DFT results

Calculations on Cs2SN2 in R-3m with AM05 yield a mean atomic volume of 29 A^3/atom.
Calculations on TiHg in Pmma with DFT (r2SCAN) yield a mean atomic volume of 19 A^3/atom. As measured, TiHg (P4/mmm) has a volume of 18.29 Å³/atom (diffraction).
With DFT (r2SCAN), we obtain for Mo1 Rh2 Ti3 in #123 a mean atomic volume of 15 A^3/atom.
Calculations on Ba2 Ge1 Ni1 in #160 with PET-OMat-S (machine-learned potential) yield a mean atomic volume of 37 A^3/atom.
With DFT (r2SCAN), we obtain for As3 Au4 Ba2 Ca2 P1 in #8 (at 2 GPa) a mean atomic volume of 24 A^3/atom.
Calculations on Ca2Cu2AsSb in P-6m2 (-1.2% biaxial strain in the (10-10) plane) with DFT (PBEsol) yield a mean atomic volume of 21 A^3/atom.
Calculations on L12 MnPt₃ in #221 (+2% biaxial strain in the (111) plane) with DFT (r2SCAN) yield a mean atomic volume of 15 A^3/atom. In the lab, unstrained MnPt3 (Pm-3m) shows a volume of 14.83 Å³/atom (diffraction).
Calculations on Ag1 I4 K2 Tl1 in #10 with PET-OMat-S (machine-learned potential) yield a mean atomic volume of 43 A^3/atom.
With SevenNet-0 (machine-learned potential), we obtain for PbCdSnS3 in P3m1 (-0.75% biaxial strain in the (0001) plane) a mean atomic volume of 24 A^3/atom.
Calculations on BiNbO4 in Cmc21 with MACE-MPA-0+D3(BJ) (machine-learned potential) yield a mean atomic volume of 14 A^3/atom. When BiNbO4 (P-1) is measured, the volume is 13.55 Å³/atom (diffraction).
With r2SCAN+D4, we obtain for F1 I3 in #36 a mean atomic volume of 37 A^3/atom.
Calculations on C3 Si2 Zr1 in #156 with DFT (r2SCAN) yield a mean atomic volume of 12 A^3/atom.
Calculations on grumiplucite (HgBi2S4) in C2/m with DFT (r2SCAN) yield a mean atomic volume of 26 A^3/atom. Experiment gives it a volume of 25.32 Å³/atom (diffraction).
With r2SCAN+SOC, we obtain for C1 Mo2 Rh1 in #194 a mean atomic volume of 13 A^3/atom.
With hybrid DFT (HSE06), we obtain for K3BiSe4 in Cmmm a mean atomic volume of 32 A^3/atom.
With hybrid DFT (HSE06), we obtain for As1 Ta1 in #109 a mean atomic volume of 17 A^3/atom.
Calculations on Zr6GaGe in P-6m2 with N12 yield a mean atomic volume of 20 A^3/atom.
Calculations on PbBr2 in Fm-3m with revPBE0 yield a mean atomic volume of 34 A^3/atom. In the lab, PbBr2 (Pnma) shows a volume of 30.34 Å³/atom (diffraction).
Calculations on Sb2 Te1 Y3 in #164 with PET-OMat-S (machine-learned potential) yield a mean atomic volume of 30 A^3/atom.
Calculations on Ba4PO in P2/m with DFT (r2SCAN) yield a mean atomic volume of 41 A^3/atom.
With rVV10, we obtain for Hg2 Se1 Sn2 Te3 in #160 a mean atomic volume of 30 A^3/atom.
With hybrid DFT (HSE06), we obtain for HfSn2 in I4/mcm a mean atomic volume of 26 A^3/atom.
With r2SCAN+rVV10, we obtain for Pb3 S1 Se1 Te3 Zn2 in #8 a mean atomic volume of 31 A^3/atom.
Calculations on C4 Nb1 Si2 Ta1 in #156 (-4.5% biaxial strain in the (10-10) plane) with TM yield a mean atomic volume of 11 A^3/atom.